Q: What does BLYP give for delta-TiH2 (Fm-3m)?
A: The theoretical VBM–CBM gap is 0.00 eV.
In experiments on TiH2 (Fm-3m), the band gap is 0 eV (metallic, no gap).

Q: What does DFT-r2SCAN give for zinc-blende BP?
A: The theoretical VBM–CBM gap is 1.41 eV.
Experiment gives it a band gap of 2.0 eV (zinc blende).

Task: estimate the PBE+D3(BJ) result for zinc-blende CdSe (F-43m).
Answer: theoretical VBM–CBM gap 0.49 eV
As measured, it has a band gap of 1.7 eV (zincblende, 300 K).

Task: estimate the PBE0@PBE result for Ga2BiYO6 (R3).
Answer: theoretical VBM–CBM gap 4.73 eV

Task: estimate the GW (G0W0 from PBEsol) result for 3C-SiC.
Answer: theoretical VBM–CBM gap 2.25 eV
In the lab, it shows a band gap of 2.2 eV (β (cubic, diamond-type)).

Task: estimate the DFT-PBEsol result for the (110) facet of Al2Sc3N5 (C2/m) (11.6 Å thin film).
Answer: theoretical VBM–CBM gap 0.66 eV

Task: estimate the WC result for Fe3Pd (Cmmm).
Answer: theoretical VBM–CBM gap 0.00 eV

Task: estimate the PBE0@PBE result for the (11-20) surface of LiInO2 (R-3m) (9.5 Å film).
Answer: theoretical VBM–CBM gap 3.86 eV
When bulk LiInO2 (tetragonal, I41/amd) is measured, the band gap is 4.0 eV (powder, UV-vis diffuse reflectance).

Q: What does PBE0@PBE give for the (010) facet of Al3GaAs3Sb (Cm) (4.1 Å thin film)?
A: The theoretical VBM–CBM gap is 2.99 eV.

Task: estimate the DFT (LDA) result for the (11-20) facet of NiAs-type NiTe (P63/mmc) (6.0 Å thin film).
Answer: theoretical VBM–CBM gap 0.00 eV

Q: What does HSE06@PBE give for SrBaF4 (P4/mmm)?
A: The theoretical VBM–CBM gap is 8.69 eV.

Q: What does WC give for the (100) facet of In5P3As2 (I-4m2) (6.4 Å thin film)?
A: The theoretical VBM–CBM gap is 0.53 eV.
In experiments on In5P3As2 (alloy, F-43m), the band gap is 0.93 eV (film, 4 K, photoluminescence).

Q: What does PBEsol+D3(BJ) give for the (11-20) facet of ZnMgSe2 (R3m) (8.2 Å thin film)?
A: The theoretical VBM–CBM gap is 2.26 eV.

Task: estimate the DFT-PBE result for Al2Sc4YN7 (Cm).
Answer: theoretical VBM–CBM gap 0.43 eV

Task: estimate the rev-vdW-DF2 result for the (11-20) surface of GaAl2SbAs2 (P3m1) (6.3 Å film).
Answer: theoretical VBM–CBM gap 0.25 eV

Q: What does DFT-PBEsol give for the (100) facet of Pd2Pt3 (C2/m) (4.0 Å thin film)?
A: The theoretical VBM–CBM gap is 0.00 eV.

Q: What does PBE+D3 give for the (11-20) facet of Hg2STe (R3m) (6.5 Å thin film)?
A: The theoretical VBM–CBM gap is 0.82 eV.

Task: estimate the DFT-r2SCAN result for a film, in (001) orientation, of MoFeSi2 (about 9 Å thick, orientation given in the ordered crystal's axes, with tantalum in place of the outermost molybdenum).
Answer: theoretical VBM–CBM gap 0.00 eV

Q: What does vdW-DF-cx give for a 2D slab of CdCl2-type CoCl2 (R-3m) (4-layer)?
A: The theoretical VBM–CBM gap is 0.00 eV.
Experiment gives CoCl2 (R-3m) a band gap of 3.9 eV (film, 1 layer, scanning tunnelling spectroscopy at low temperature).

Q: What does DFT-r2SCAN give for In4PAs3 (Cm)?
A: The theoretical VBM–CBM gap is 0.30 eV.

Task: estimate the HSE06@PBE result for a film, in (11-20) orientation, of AlBN2 (around 9 Å thick, {110} surface in the parent cubic setting, substitutional Sb on the outermost N sites).
Answer: theoretical VBM–CBM gap 1.90 eV

Task: estimate the DFT-r2SCAN result for C3Si5 (Amm2).
Answer: theoretical VBM–CBM gap 0.00 eV

Task: estimate the DFT-PBE result for the (100) facet of NiIrGe2 (Pmn21) (7.3 Å thin film).
Answer: theoretical VBM–CBM gap 0.00 eV

Task: estimate the WC result for AlIn3P3Sb (Amm2).
Answer: theoretical VBM–CBM gap 0.17 eV